Computed values

Zr2AuZn2 in P4/mbm
functional: r2SCAN
mean atomic volume: 18 Å³/atom

ordered Ba<sub>0.5</sub>Sr<sub>0.5</sub>RhSn in P4mm
functional: r2SCAN
mean atomic volume: 28 Å³/atom

Ir<sub>2</sub>Mg<sub>2</sub>Sn in C2/c
functional: r2SCAN
mean atomic volume: 19 Å³/atom

Ag<sub>3</sub>Ca<sub>4</sub>Ge in R-3m
functional: r2SCAN
mean atomic volume: 25 Å³/atom

As<sub>2</sub>BaZr in R3m
functional: r2SCAN+rVV10
mean atomic volume: 27 Å³/atom

CrIn<sub>2</sub>Pd<sub>9</sub> in P4/mmm
functional: r2SCAN
mean atomic volume: 16 Å³/atom

Sr2MnF6 in P42/mnm
functional: r2SCAN+U
mean atomic volume: 17 Å³/atom

BaRhF5 in C2/c
functional: r2SCAN
mean atomic volume: 18 Å³/atom

SrCaSn2S4 in P2/m
functional: r2SCAN+rVV10
mean atomic volume: 25 Å³/atom

C<sub>2</sub>CuHf<sub>4</sub>S in P-6m2
functional: r2SCAN
mean atomic volume: 15 Å³/atom

BiAu5S4 in P-1
functional: r2SCAN
mean atomic volume: 24 Å³/atom

MnIr3 in Pm-3m
functional: r2SCAN
mean atomic volume: 14 Å³/atom

ordered Cs<sub>0.5</sub>Na<sub>0.5</sub>GaH<sub>4</sub> in R-3
functional: r2SCAN
mean atomic volume: 17 Å³/atom

In<sub>5</sub>Sr<sub>6</sub>Zn in Cmmm
functional: r2SCAN
mean atomic volume: 33 Å³/atom

ordered Cs<sub>1.5</sub>Na<sub>0.5</sub>InBr<sub>3</sub> in C2/m
functional: r2SCAN+rVV10
mean atomic volume: 39 Å³/atom

Pb2MnBr6 in C2/m
functional: r2SCAN+U+rVV10
mean atomic volume: 30 Å³/atom

Y2RhPt3Ge4 in P-4m2
functional: r2SCAN
mean atomic volume: 18 Å³/atom

NiPd<sub>2</sub>Sc<sub>3</sub>Sn<sub>3</sub> in P-62m
functional: r2SCAN
mean atomic volume: 19 Å³/atom

Ru<sub>3</sub>W in P6<sub>3</sub>/mmc
functional: r2SCAN
mean atomic volume: 14 Å³/atom

AuCuIn in Imma
functional: r2SCAN
mean atomic volume: 17 Å³/atom

BaV2TeO8 in C2/m
functional: r2SCAN
mean atomic volume: 17 Å³/atom
experiment: BaV2TeO8 (P21/c): volume 15.06 Å³/atom (293 K, diffraction)

BaNa<sub>2</sub>SnTe<sub>4</sub> in I-42m
functional: r2SCAN+rVV10
mean atomic volume: 33 Å³/atom

CuF<sub>6</sub>Mo in I4/mmm
functional: r2SCAN+U
mean atomic volume: 16 Å³/atom

Ga<sub>4</sub>Ir<sub>5</sub>Y<sub>2</sub> in Fmmm
functional: r2SCAN
mean atomic volume: 18 Å³/atom

Ni2InS3 in P-3m1
functional: r2SCAN
mean atomic volume: 17 Å³/atom

TiNbP2 in P-3m1
functional: r2SCAN
mean atomic volume: 16 Å³/atom

B<sub>3</sub>Pd<sub>7</sub> in P6<sub>3</sub>mc
functional: r2SCAN
mean atomic volume: 12 Å³/atom

Au<sub>6</sub>Cu<sub>5</sub>Ge in Cmmm
functional: r2SCAN
mean atomic volume: 15 Å³/atom

CeLiSr<sub>2</sub>Te<sub>4</sub> in P2/m
functional: r2SCAN+rVV10
mean atomic volume: 34 Å³/atom

BiGeO<sub>4</sub>Rb in P2<sub>1</sub>/m
functional: r2SCAN
mean atomic volume: 19 Å³/atom

Cl<sub>6</sub>Na<sub>2</sub>Pa in P4<sub>2</sub>/mnm
functional: r2SCAN+rVV10
mean atomic volume: 28 Å³/atom

AuGa<sub>3</sub>La<sub>2</sub>Zn<sub>4</sub> in P-4m2
functional: r2SCAN
mean atomic volume: 20 Å³/atom